{"compound": "B1 common salt", "method": "PET-OMAD-S (machine-learned potential)", "VRH Poisson's ratio": 0.247, "longitudinal wave speed cL in a polycrystal [km/s]": 4.558, "transverse wave speed cT in a polycrystalline solid [km/s]": 2.642, "ΘD (elastic) [K]": 311.1, "experiment": "Poisson's ratio 0.254 (rock salt, 300 K, Hill average of measured single-crystal constants, ultrasonic pulse), longitudinal speed of sound 4.528 km/s (NaCl structure, polycrystal, derived from elastic constants and density, VRH average), transverse speed of sound 2.591 km/s (NaCl structure, polycrystal, derived from elastic constants and density, VRH average), Debye temperature 321 K (cubic, single crystal)"}
{"compound": "rock-salt potassium bromide", "system": "at 1.5 GPa", "method": "PBEsol", "VRH Poisson's ratio": 0.318, "longitudinal wave speed cL in a polycrystal [km/s]": 3.395, "transverse wave speed cT in a polycrystalline solid [km/s]": 1.752, "ΘD (elastic) [K]": 183.0, "experiment": "KBr (Fm-3m) at ambient pressure: Poisson's ratio 0.283 (298.15 K), longitudinal speed of sound 3.08 km/s (298 K), Debye temperature 173 K (0 K); KBr (rock salt, Fm-3m) at ambient pressure: transverse speed of sound 1.696 km/s (single crystal, 300 K, Hill average of single-crystal constants, ultrasonic pulse)"}
{"compound": "MgAgAs-type TiPtGe", "system": "at 3 GPa", "method": "PBEsol", "VRH Poisson's ratio": 0.339, "longitudinal wave speed cL in a polycrystal [km/s]": 5.120, "transverse wave speed cT in a polycrystalline solid [km/s]": 2.530, "ΘD (elastic) [K]": 328.9}
{"compound": "diamond cubic elemental silicon", "space_group": "#227", "method": "PBEsol", "VRH Poisson's ratio": 0.231, "HV (empirical estimate) [GPa]": 9.301, "longitudinal wave speed cL in a polycrystal [km/s]": 8.700, "transverse wave speed cT in a polycrystalline solid [km/s]": 5.149, "ΘD (elastic) [K]": 624.8, "experiment": "Poisson's ratio 0.28 (cubic), Vickers hardness 12 GPa, longitudinal speed of sound 8.43 km/s (approximate, anisotropic), transverse speed of sound 5.41 km/s, Debye temperature 645 K (single crystal, 280 K)"}
{"compound": "KF", "space_group": "Fm-3m", "method": "PBE", "VRH Poisson's ratio": 0.262, "longitudinal wave speed cL in a polycrystal [km/s]": 4.636, "transverse wave speed cT in a polycrystalline solid [km/s]": 2.634, "ΘD (elastic) [K]": 321.7, "experiment": "Poisson's ratio 0.275 (rock salt, 295 K, Hill average of single-crystal constants, ultrasonic pulse), longitudinal speed of sound 4.641 km/s (298 K), transverse speed of sound 2.548 km/s (NaCl structure, polycrystal, derived from elastic constants and density, VRH average), Debye temperature 328 K (NaCl structure, 298 K, from elastic constants, from room-temperature elastic constants)"}
{"compound": "cubic aluminum monophosphide", "method": "LDA", "VRH Poisson's ratio": 0.277, "HV (empirical estimate) [GPa]": 7.098, "longitudinal wave speed cL in a polycrystal [km/s]": 7.987, "transverse wave speed cT in a polycrystalline solid [km/s]": 4.437, "ΘD (elastic) [K]": 540.6, "experiment": "microindentation hardness 5.5 GPa, Debye temperature 687 K (300 K)"}
{"compound": "antifluorite dipotassium selenide", "method": "PBEsol", "VRH Poisson's ratio": 0.285, "longitudinal wave speed cL in a polycrystal [km/s]": 3.516, "transverse wave speed cT in a polycrystalline solid [km/s]": 1.928, "ΘD (elastic) [K]": 192.3}
{"compound": "3C-SiC", "space_group": "F-43m", "system": "-2.4% uniaxial strain along [110]", "method": "PBEsol", "VRH Poisson's ratio": 0.184, "longitudinal wave speed cL in a polycrystal [km/s]": 12.22, "transverse wave speed cT in a polycrystalline solid [km/s]": 7.609, "ΘD (elastic) [K]": 1153, "experiment": "unstrained SiC (3C (β), F-43m): Poisson's ratio 0.14; unstrained SiC (3C, F-43m): Debye temperature 1200 K (quoted as acoustic-phonon Debye temperature, approximate); unstrained SiC (cubic, F-43m): longitudinal speed of sound 11.2 km/s; unstrained SiC (phase not stated): transverse speed of sound 7.27 km/s (approximate)"}
{"compound": "elemental barium (Ba)", "space_group": "#225", "method": "PBEsol", "remark": "doubtful", "VRH Poisson's ratio": 0.261, "experiment": "Ba (bcc, Im-3m): Poisson's ratio 0.28 (polycrystal, derived from measured elastic moduli)"}
{"compound": "CsCl-type PdCa", "space_group": "Pm-3m", "method": "PBE", "VRH Poisson's ratio": 0.334, "longitudinal wave speed cL in a polycrystal [km/s]": 3.901, "transverse wave speed cT in a polycrystalline solid [km/s]": 1.946, "ΘD (elastic) [K]": 231.9}
{"compound": "zinc-blende hafnium(IV) carbide", "space_group": "#216", "method": "PBEsol", "VRH Poisson's ratio": 0.433, "experiment": "HfC (Fm-3m): Poisson's ratio 0.17 (298 K)"}
{"compound": "rock-salt lanthanum monoselenide", "space_group": "#225", "method": "PBEsol", "VRH Poisson's ratio": 0.303, "longitudinal wave speed cL in a polycrystal [km/s]": 4.349, "transverse wave speed cT in a polycrystalline solid [km/s]": 2.313, "ΘD (elastic) [K]": 255.8, "experiment": "Debye temperature 231 K (calorimetric, low-temperature specific heat)"}
{"compound": "fcc copper", "method": "PBEsol", "VRH Poisson's ratio": 0.340, "longitudinal wave speed cL in a polycrystal [km/s]": 5.125, "transverse wave speed cT in a polycrystalline solid [km/s]": 2.522, "ΘD (elastic) [K]": 375.2, "experiment": "Poisson's ratio 0.35 (annealed), longitudinal speed of sound 4760 m/s (fcc), transverse speed of sound 2.26 km/s (293 K, isotropic solid), Debye temperature 320 K (fcc, 298 K, calorimetric)"}
{"compound": "frankdicksonite (barium difluoride)", "method": "PBEsol", "VRH Poisson's ratio": 0.318, "longitudinal wave speed cL in a polycrystal [km/s]": 4.385, "transverse wave speed cT in a polycrystalline solid [km/s]": 2.265, "ΘD (elastic) [K]": 282.0, "experiment": "Poisson's ratio 0.31 (fluorite), longitudinal speed of sound 4.35 km/s (fluorite, polycrystal), transverse speed of sound 2.284 km/s (fluorite, 298 K, Hill average, pulse superposition), Debye temperature 282 K (cubic)"}
{"compound": "cubic lithium iodide", "method": "LDA", "VRH Poisson's ratio": 0.229, "longitudinal wave speed cL in a polycrystal [km/s]": 3.276, "transverse wave speed cT in a polycrystalline solid [km/s]": 1.942, "ΘD (elastic) [K]": 220.6, "experiment": "Poisson's ratio 0.261 (rock salt, single crystal, 295 K, Hill average of single-crystal constants, ultrasonic pulse), longitudinal speed of sound 2.85 km/s (298 K), transverse speed of sound 1.608 km/s (isotropic speed), Debye temperature 200.5 K (calorimetric, low-temperature heat capacity)"}
{"compound": "yttrium(III) phosphide (YP)", "space_group": "#225", "method": "PBEsol", "VRH Poisson's ratio": 0.225, "longitudinal wave speed cL in a polycrystal [km/s]": 6.198, "transverse wave speed cT in a polycrystalline solid [km/s]": 3.693, "ΘD (elastic) [K]": 434.4}
{"compound": "half-Heusler MgCuSb", "method": "PBEsol", "VRH Poisson's ratio": 0.271, "longitudinal wave speed cL in a polycrystal [km/s]": 4.657, "transverse wave speed cT in a polycrystalline solid [km/s]": 2.611, "ΘD (elastic) [K]": 321.2}
{"compound": "Ti₃AlGe", "space_group": "#221", "method": "PBE", "VRH Poisson's ratio": 0.311}
{"compound": "zinc-blende BeSe", "space_group": "F-43m", "method": "PBEsol", "VRH Poisson's ratio": 0.224, "longitudinal wave speed cL in a polycrystal [km/s]": 5.911, "transverse wave speed cT in a polycrystalline solid [km/s]": 3.524, "ΘD (elastic) [K]": 452.3}
{"compound": "antifluorite dilithium sulfide", "system": "+1.2% biaxial strain in the (111) plane", "method": "PBEsol", "VRH Poisson's ratio": 0.174, "longitudinal wave speed cL in a polycrystal [km/s]": 7.059, "transverse wave speed cT in a polycrystalline solid [km/s]": 4.435, "ΘD (elastic) [K]": 584.9}
{"compound": "NaCl-type potassium iodide", "method": "LDA", "VRH Poisson's ratio": 0.302, "longitudinal wave speed cL in a polycrystal [km/s]": 2.732, "transverse wave speed cT in a polycrystalline solid [km/s]": 1.455, "ΘD (elastic) [K]": 142.1, "experiment": "Poisson's ratio 0.265 (298.15 K), longitudinal speed of sound 2.536 km/s (rock salt, single crystal, 295 K, Hill average of single-crystal constants, ultrasonic pulse), transverse speed of sound 1.382 km/s (rock salt, single crystal, 295 K, Hill average of single-crystal constants, ultrasonic pulse), Debye temperature 125.4 K (NaCl structure, from elastic constants, zero pressure)"}
{"compound": "rock-salt PbTe", "space_group": "Fm-3m", "method": "PBEsol", "VRH Poisson's ratio": 0.249, "longitudinal wave speed cL in a polycrystal [km/s]": 3.128, "transverse wave speed cT in a polycrystalline solid [km/s]": 1.809, "ΘD (elastic) [K]": 185.8, "experiment": "Poisson's ratio 0.26, longitudinal speed of sound 2900 m/s (NaCl type), transverse speed of sound 1600 m/s (NaCl type), Debye temperature 130 K (calorimetric)"}
{"compound": "dipotassium hexachlorotungstate (K₂WCl₆)", "space_group": "#225", "method": "PBEsol", "VRH Poisson's ratio": 0.289, "longitudinal wave speed cL in a polycrystal [km/s]": 2.868, "transverse wave speed cT in a polycrystalline solid [km/s]": 1.561, "ΘD (elastic) [K]": 176.8}
{"compound": "CsCl-type LiAg", "space_group": "Pm-3m", "method": "PBEsol", "VRH Poisson's ratio": 0.365}